Relaxed structures from a DFT study of interstitial Au in Y2O3 (Ia-3)

They can include metastable forms and reference structures, such as a clean host or a free molecule. Learned potentials proposed many of the starting structures, and made any amorphous part.

A periodic cell (AuO48Y32, atomic moments summing to 0.9 μB), relaxed in r2SCAN:
81
Lattice="0 0 -10.6087 0 10.6087 0 10.6087 0 0" pbc="T T T"
Y 5.331 10.581 -10.582
O 9.224 9.249 -9.721
O 3.821 1.356 -9.564
O 6.782 3.879 -9.579
O 1.522 6.679 -9.584
O 9.585 1.523 -9.232
O 1.058 3.801 -9.246
O 9.247 6.19 -9.225
O 6.19 6.686 -9.247
O 4.261 9.115 -9.205
O 6.707 1.042 -9.115
O 3.923 4.228 -9.115
O 1.423 9.579 -9.131
Y 5.292 2.62 -8.303
Y 0.103 7.966 -8.344
Y 7.567 5.201 -7.964
Y 2.309 5.288 -7.971
Au 7.956 7.957 -7.957
Y 2.994 0.014 -7.941
Y 8.345 0.102 -7.947
Y 0.012 2.682 -7.608
Y 5.201 7.945 -7.568
O 1.381 1.074 -6.797
O 9.205 4.26 -6.797
O 3.881 6.332 -6.781
O 4.246 1.501 -6.666
O 6.328 3.78 -6.679
O 1.042 6.796 -6.707
O 9.722 9.224 -6.665
O 6.665 9.722 -6.686
O 9.13 1.423 -6.332
O 1.483 3.946 -6.347
O 3.782 9.232 -6.327
O 6.688 6.661 -6.191
Y 0.018 0.042 -5.28
Y 5.279 0.019 -5.26
Y 2.646 2.327 -5.296
Y 7.941 2.994 -5.288
Y 5.261 5.278 -5.284
Y 10.582 5.33 -5.33
Y 2.62 7.608 -5.292
Y 7.945 8.343 -5.2
O 9.115 6.706 -4.261
O 6.796 1.38 -4.228
O 3.787 3.917 -4.234
O 1.502 9.246 -4.246
O 1.067 1.515 -3.918
O 9.565 3.82 -3.945
O 4.228 6.796 -3.922
O 6.332 9.129 -3.88
O 3.917 1.069 -3.786
O 6.666 4.245 -3.802
O 1.358 6.347 -3.82
O 9.232 9.584 -3.782
Y 5.297 2.646 -2.974
Y 0.015 7.971 -2.996
Y 2.975 5.295 -2.656
Y 8.304 5.291 -2.683
Y 2.328 0.007 -2.647
Y 7.609 0.011 -2.621
Y 0.007 2.656 -2.328
Y 5.288 7.94 -2.308
O 9.246 1.056 -1.501
O 1.386 4.233 -1.516
O 6.68 6.327 -1.522
O 3.945 9.564 -1.483
O 6.347 1.482 -1.357
O 4.235 3.787 -1.385
O 9.581 6.782 -1.423
O 1.075 9.115 -1.381
O 1.517 1.385 -1.069
O 9.116 3.921 -1.075
O 3.802 6.665 -1.057
O 6.797 9.204 -1.043
Y 7.967 7.567 -0.104
Y 0.043 0.024 -0.019
Y 7.971 2.308 -0.015
Y 2.657 2.974 -0.006
Y 0.024 5.283 -0.042
Y 5.285 5.26 -0.023
Y 2.683 8.303 -0.011
